Calculated properties

With Stillinger-Weber (force field), we obtain for CdHgS2 in Pmm2 (-3% biaxial strain in the (100) plane, other dimensions held) an E_strained − E_unstrained of 22.39 meV atom⁻¹ and a mean in-plane stress σ∥ (positive = tensile) of -5.055 GPa.
Calculations on La2RuAlO6 in R-3 ([0001] axis strained uniaxially by -0.5%) with r2SCAN meta-GGA yield a net magnetization of 0.10 μB/atom.
With DFT (PBEsol), we obtain for Ba2ZrTe4 in I4/mmm ((001) biaxial strain, ε∥ = -2.4%, ε⊥ = 0) (remark: doubtful) a D(E) averaged from about 0.2 eV below to about 0.2 eV above EF of 0.094 states/eV per atom.
Calculations on 1T-PtSe2 in P-3m1 (+3% biaxial strain in the (0001) plane, other dimensions held) with DFT-LDA yield a D(E) averaged from about 0.2 eV below to about 0.2 eV above EF of 0.268 states/eV per atom.
Calculations on TaSe2 in P63/mmc (biaxially strained by +1.5% in the (0001) plane) with PBE+D3(BJ) yield a D(E) averaged from about 0.2 eV below to about 0.2 eV above EF of 0.826 states/eV per atom.
With PET-MAD-S 1.6 (machine-learned potential), we obtain for L12 TaIr3 (remark: without LO-TO splitting) a highest-frequency Γ mode without LO–TO splitting of 169 cm^-1.
Calculations on InScN2 in Pna21 with DFT (PBEsol) yield an atomic volume of 14.8 Å³/atom.
Calculations on ZrN in P63/mmc ([1-100] axis strained uniaxially by -1%) with DFT (PBE) yield an avg. transverse strain εT of 0.220 %.
Calculations on ZnMnSSe in R3m with PET-OMat-S (machine-learned potential) (remark: not the ground state) yield an atomic volume of 18.4 Å³/atom.
With PET-OMat-S (machine-learned potential), we obtain for bronze-phase TiO2 ([010] axis strained uniaxially by -1%) an atomic volume of 12.2 Å³/atom. As measured, unstrained TiO2 (P42/mnm) has a volume of 10.41 Å³/atom (diffraction).
With PBE+D3, we obtain for InAlC in F-43m (remark: without LO-TO splitting) a highest-frequency Γ mode without LO–TO splitting of 209 cm^-1.
With r2SCAN meta-GGA, we obtain for LaB6 in Pm-3m (-3% biaxial strain in the (111) plane) a D(E) averaged from about 0.2 eV below to about 0.2 eV above EF of 0.129 states/eV per atom, an E_strained − E_unstrained of 21.04 meV atom⁻¹ and a mean in-plane stress σ∥ (positive = tensile) of -10.92 GPa.
With GFN1-xTB (tight binding), we obtain for TaW2MoS8 in P-6m2 a bulk modulus of 60 GPa.
Calculations on a 2D form of BP with DFT (PBE) yield an IP of 5.23 eV.
With optB88-vdW, we obtain for a 2D form of ZrSnS2Se2 a WF of 6.14 eV.
Calculations on Heusler Ni2MnSn in Fm-3m (-0.75% biaxial strain in the (111) plane) with DFT (PBE) yield a D(E) averaged from about 0.2 eV below to about 0.2 eV above EF of 0.622 states/eV per atom, a Fermi velocity averaged over the Fermi surface of 4.644 10⁵ m/s, a spin polarization near EF of -28.59 % and a largest single-site spin moment (m_max) of 3.836 μ_B.